First-principles data

rock-salt YN (space group Fm-3m, #225) | r2SCAN | lattice constant a 4.896 Å | density 5.824 g/cm³ | mean distance to the nearest neighbour 2.448 Å | mean distance from Y to its 6 nearest neighbours 2.448 Å [measured: a = 4.877 Å (NaCl type, 296 K), density 5.887 g/cm³ (X-ray)]
tetragonal NiAgCu2 (space group P4mm, #99) | MACE-MPA-0 (machine-learned potential) | lowest optical phonon at the zone centre (negative if imaginary) 96.84 cm⁻¹
monoclinic Ga3B4As7 (space group Cm, #8), neutral Ga on the B site (site 3 of 4), 42-site supercell | HSE06@PBE (remark: doubtful) | theoretical gap between filled and empty levels 1.022 eV
trigonal HfSTe (space group P3m1, #156), freestanding sheet, 3 monolayers | r2SCAN (remark: doubtful) | work function 4.80 eV
Ga6Te3SeS2, neutral S vacancy in a sheet, 36-atom cell, from the pure elements | PBEsol | formation energy 3.24 eV
orthorhombic SiGe3 (space group Cmcm, #63) | PBE | volume 23.0 Å³/atom
Co6Pd (space group C2/m), (100) surface, 12.6 Å film | MACE-MPA-0 (machine-learned potential) | surface energy 2.22 J/m2
half-Heusler LiZnP | PBEsol+D3 | volume 15.0 Å³/atom [measured: volume 16.08 Å³/atom (diffraction)]
r-BN (space group R3m, #160), freestanding sheet, 2 monolayers | r2SCAN+rVV10 | cleavage energy 0.40 J/m2
rhombohedral Li2SnWO6 (space group R3, #146) | PBEsol | theoretical widest gap near the Fermi level 2.780 eV | theoretical gap between filled and empty levels 2.780 eV
(10-10)-oriented hexagonal Mn3Ir surface (space group P63/mmc, #194), 8.9 Å thick layer | PBE (remark: doubtful) | surface energy 2.72 J/m2
tetragonal CsKF2 (space group P4/mmm, #123) | r2SCAN | electron effective mass 0.49 m_e
trigonal ScGa3Al2N6 (space group P3m1, #156), substitutional Sn impurity at the Al site (site 2 of 2), 16.7% Sn-doped | LDA (remark: doubtful) | net spin moment of the cell 0.217 μB | largest spin moment on one atom 0.058 μB
rhombohedral Zr3C2 (space group R-3c, #167), neutral C self-interstitial, supercell of 30 atoms, under carbon-rich conditions | r2SCAN | formation energy -1.83 eV
hexagonal AgMg2 (space group P63/mmc, #194) | LDA | volume 19.0 Å³/atom
Be24HfMn (space group C2/m), neutral Hf-on-Be antisite (site 6 of 10), 26-atom cell | r2SCAN | density of states within about 0.4 eV of the Fermi level 0.181 states/eV per atom | spin polarisation near the Fermi level 0.47 % | net spin moment of the cell 2.286 μB | largest spin moment on one atom 2.673 μB
tetragonal SrZrB4C4 (space group P4/m, #83), substitutional Ba impurity at the Sr site, 1 out of 4 | PBEsol (remark: doubtful) | substitution energy 1.21 eV
monoclinic GeSi7 (space group Pm, #6), neutral Si vacancy (site 3 of 7), 32-site supercell | r2SCAN (remark: doubtful: the moment doesn't fit the electron count, so bands are partly filled on this k-mesh) | net spin moment of the cell 1.856 μB | largest spin moment on one atom 0.219 μB
(010)-oriented orthorhombic Rb2Pd3Se4 surface (space group Fddd, #70), 5.5 Å thick layer | PET-OMAD-S (machine-learned potential) | surface energy 0.66 J/m2
tetragonal NiCuZn2 (space group P4/mmm, #123) | PBE | lattice constant a 2.708 Å | lattice constant c 6.826 Å | density 8.390 g/cm³ | mean distance to the nearest neighbour 2.544 Å | shortest distance between two atoms 2.522 Å
(001)-oriented scheelite-type AgReO4 surface, 5.7 Å thick layer | r2SCAN | electron affinity 5.09 eV
InGaAlN3 (space group P21), (100) surface, 14.7 Å film | revPBE+D3(BJ) | electron affinity 3.63 eV
tetragonal LuNiBi (space group I-4m2, #119), substitutional Pb impurity at the Bi site, -1% (001) epitaxial strain, dopant fraction 1/8 | PBEsol | substitution energy 0.59 eV
(111)-oriented cubic Fe3Ge surface (space group Pm-3m, #221), 8.3 Å thick layer | PBEsol | surface energy 1.85 J/m2